TiCo2Al2 in I4/mmm by EAM (force field) (remark: without LO-TO splitting) => ω_max(Γ) 297 1/cm
Mg₂Br₃F, free-standing 2D crystal by r²SCAN => hole effective mass (harmonic mean over directions) 0.656 m0
CaZrPd4Bi2 in R-3m by DFT-LDA (remark: doubtful: it includes the strain energy of another functional's geometry) => ΔH_f -0.6 eV atom⁻¹
VAu₄ in I4/m, tetragonal, -1.2% biaxial strain in the (110) plane by GGA-PBE => lattice constant c 3.995 angstrom, volumetric mass density 16.35 g/cm^3, mean nearest-neighbor separation 2.830 angstrom, shortest bond length from V to its first coordination sphere 2.837 angstrom, longest V–neighbour distance in the first coordination sphere 2.953 angstrom, ε_zz (z normal to the (110) plane) 1.610 % [expt.: unstrained VAu4 (Ni4Mo type, I4/m): a = 6.4, c = 3.98 Å]
Cu₃TeS₃Cl in R3m, rhombohedral by r²SCAN (remark: doubtful) => ⟨ε_∞⟩ 8.879, n_avg (long-wavelength limit, mean over directions) 2.980
RuCo₃Si₈ in Cmmm, orthorhombic by PET-OMat-S (machine-learned potential) => Hill-averaged shear modulus G_H 56.96 GPa, E_VRH 153.4 GPa
WPF in P-6m2, hexagonal by PET-MAD-S 1.6 (machine-learned potential) (remark: doubtful: it includes the strain energy of another functional's geometry) => ΔH_f -0.5 eV atom⁻¹
MgZn3Se4 in R3m by SevenNet-0 (machine-learned potential) => frequency of the lowest Γ-point optical mode (negative values denote imaginary frequencies) 40.83 1/cm
Heusler Ni₂MnSn in Fm-3m, cubic by GGA-PBEsol => volume per atom 13 Å³ per atom [expt.: volume 13.85 Å³/atom (diffraction)]
CdGePAs in R3m, rhombohedral, -1% uniaxial strain along [0001] by GGA-PBEsol => near-Fermi-level density of states (DOS, window half-width ≈ 0.2 eV) 0.345 states/eV per atom, energy difference ΔE with respect to the unstrained lattice 0.660 meV atom⁻¹, uniaxial normal stress (compression negative) -0.881 GPa
Mo₇CrN₈ in Cm, monoclinic, -1.5% biaxial strain in the (001) plane by r²SCAN => near-Fermi-level density of states (DOS, window half-width ≈ 0.4 eV) 0.419 states/eV per atom
orthorhombic BaTiO₃, +1% biaxial strain in the (100) plane by GGA-PBEsol => volume per atom 13 Å³ per atom [expt.: unstrained BaTiO3 (Amm2): volume 12.85 Å³/atom (diffraction)]
hcp Pt in P6₃/mmc, hexagonal by DFT-LDA (remark: without LO-TO splitting) => ω_max(Γ) 193 1/cm
BaZrS₃ in Pnma, orthorhombic, on the lattice of BaZrSe3 by GGA-PBEsol => Debye temperature from elastic constants 250.1 K
IrCo₂Ni in P-6m2, hexagonal by PET-OMat-S (machine-learned potential) => frequency of the lowest Γ-point optical mode (negative values denote imaginary frequencies) 100.2 1/cm
IrMoO4 in Cmmm, at 5 GPa by GGA-PBE (remark: not the ground state) => volume per atom 11 Å³ per atom
AlBNP in P-6m2, hexagonal, +3% uniaxial strain along [11-20] by PBE+D3(BJ) => a 3.156 angstrom, lattice constant c 6.511 angstrom, volumetric mass density 2.400 g/cm^3, mean nearest-neighbor separation 1.828 angstrom, shortest bond length from B to its first coordination sphere 1.824 angstrom, longest B–neighbour distance in the first coordination sphere 1.850 angstrom
Ta2O5 in I4/mmm by GGA-PBE => computed E_g^dir 1.662 eV [expt.: Ta2O5 (Amm2): band gap 4.0 eV (powder, diffuse reflectance)]
Ti₂MoN₃ in P-3m1, trigonal, at 20 GPa by optB86b-vdW => near-Fermi-level density of states (DOS, window half-width ≈ 0.2 eV) 0.470 states/eV per atom
TiTaMo₂ in P4/mmm, tetragonal, on the lattice of TiTaRu2 by PET-OMat-S (machine-learned potential) => frequency of the lowest Γ-point optical mode (negative values denote imaginary frequencies) 128.0 1/cm
Ga2Pt in P4/mmm by GGA-PBEsol => volumetric mass density 10.47 g/cm^3, mean nearest-neighbor separation 2.587 angstrom, a 4.098 angstrom, lattice constant c 3.159 angstrom, mean bond length between the Pt site and its 8 nearest neighbours 2.587 angstrom
GaSb in F-43m, on the lattice of InSb by MACE-MPA-0+D3(BJ) (machine-learned potential) => bulk modulus B_0 18 GPa [expt.: unstrained GaSb (zincblende, F-43m): bulk modulus 56.3 GPa]
MnFe₂Ni₃ in C2/m, monoclinic by MEAM (force field) (remark: without LO-TO splitting) => ω_max(Γ) 276 1/cm
In₈As₅Sb₃ in Pm, monoclinic by GGA-PBE => ΔH_f -0.2 eV atom⁻¹